Simulation summary

| compound | symmetry | case | functional | remark | highest spin moment of any atom [Bohr magnetons] | observed |
|---|---|---|---|---|---|---|
| Li2H2SeO5 | P21 | Hg substituting for Li (site 1 of 2), 12.5% Hg | GGA-PBEsol | doubtful | 0.197 | - |
| Cd2MnS3 | Imm2 | (010) surface, 6.0 Å film | GGA-PBEsol | - | 4.078 | - |
| Ca<sub>2</sub>BiNbO<sub>6</sub> | Amm2 | tungsten dopant on a niobium site (W<sub>Nb</sub>), 1 out of 4 | r²SCAN | doubtful | 0.267 | - |
| In<sub>2</sub>NP | P3m1 | carbon dopant on a nitrogen site (C<sub>N</sub>), 1 out of 9 | HSE | - | 0.063 | - |
| Tl<sub>2</sub>VCS(11-20) slab | P-6m2 | film thickness 3.4 Å | r2SCAN+rVV10 | doubtful | 1.302 | - |
| chromium diselenide | - | 2D sheet | HSE | - | 2.879 | - |
| double perovskite barium nickel tungstate | - | - | GGA-PBE | - | 1.658 | ordered moment 2.3 μB (perovskite, for Ni, neutron diffraction) |
| TiSe<sub>2</sub>O<sub>6</sub> | P2<sub>1</sub>/c | tantalum dopant on a titanium site (Ta<sub>Ti</sub>), 1 out of 4 | GGA-PBE | - | 0.252 | - |
| caesium nickel chloride | P6<sub>3</sub>/mmc | - | GGA-PBEsol | - | 1.439 | ordered moment 1 μB (hexagonal, for Ni, 1.6 K) |
| InGa<sub>3</sub>Al<sub>2</sub>N<sub>6</sub> | P3m1 | neutral missing nitrogen atom (V<sub>N</sub>) (site 4 of 6), 36 atoms per supercell | PW91 | - | 0.054 | - |
| MgCdGa<sub>4</sub>O<sub>8</sub> | F-43m | neutral missing gallium atom (V<sub>Ga</sub>), 28 atoms per supercell | PBE+D3(BJ) | - | 0.519 | - |
| BaSrMnSnO6 | P3m1 | - | r²SCAN | - | 2.888 | - |
| Sr2CoMnO5 | P4/mmm | - | LDA+U | - | 3.566 | - |
| Mn2SeTe | R3m | (11-20) surface, 4.2 Å film | GGA-PBEsol | not the ground state | 4.167 | - |
| Sc<sub>2</sub>ZnGeO<sub>6</sub> | R3 | neutral missing scandium atom (V<sub>Sc</sub>) (site 2 of 2), 40 atoms per supercell | GGA-PBE | - | 0.463 | - |
| Ni<sub>2</sub>Ag<sub>3</sub>(100) slab | C2/m | film thickness 7.6 Å | GGA-PBEsol | - | 0.320 | - |
| Hf<sub>2</sub>TiVO<sub>8</sub> | P-1 | - | AM05 | - | 0.921 | - |
| Rb<sub>2</sub>ClI | P4/mmm | tellurium dopant on a chlorine site (Te<sub>Cl</sub>), 1 out of 8 | GGA-PBEsol | doubtful | 0.306 | - |
| nickelic oxide(0001) slab | R-3c | film thickness 6.6 Å | HSE | - | 1.412 | - |
| InGaCuO<sub>4</sub> | R3m | - | GGA-PBEsol | - | 0.590 | - |
| cubic boron nitride | - | silicon dopant on a nitrogen site (Si<sub>N</sub>), 1 out of 27 | r2SCAN+D4 | - | 0.191 | - |
| rubidium hexachloroplumbate(IV) | Fm-3m | gallium dopant on a lead site (Ga<sub>Pb</sub>), 1 out of 4 | PBE0 | doubtful: the cell's symmetry or starting geometry may have kept it from a lower structure | 0.123 | - |
| VNiSi | F-43m | (110) surface, 3.9 Å film | GGA-PBE | - | 0.838 | - |
| CdMnCl<sub>4</sub> | P2/m | 2D sheet, 2-layer | HSE | - | 4.578 | - |
| MnZnTe<sub>2</sub>(11-20) slab | R3m | film thickness 8.7 Å | GGA-PBE | not the ground state | 4.569 | - |
| hexagonal trirubidium antimonide | - | tin dopant on an antimony site (Sn<sub>Sb</sub>), 1 out of 6 | HSE | - | 0.253 | - |
| tetragonal monostrontium ruthenate | I4/mcm | - | HSEsol | - | 1.129 | SrRuO3 (Pnma): ordered moment 1.4 μB (for Ru, at a low temperature, by neutron diffraction, on a powder) |
| Hf<sub>3</sub>VO<sub>8</sub> | Cm | - | r²SCAN | - | 1.023 | - |
| WMoSe<sub>3</sub>Te | P3m1 | neutral missing tungsten atom (V<sub>W</sub>), 24 atoms per supercell | GGA-PBE | - | 0.000 | - |
| aluminium arsenide | Imm2 | lead dopant on an aluminum site (Pb<sub>Al</sub>), doped at 1 in 16, biaxially strained by -1.5% in the (110) plane | r²SCAN | - | 0.103 | - |
| rutile manganous fluoride(001) slab | - | film thickness 9.9 Å | HSE03 | not the ground state | 4.661 | - |
| MnPS3 | C2/m | sheet, 2 layers | r2SCAN+rVV10 | not the ground state | 4.385 | - |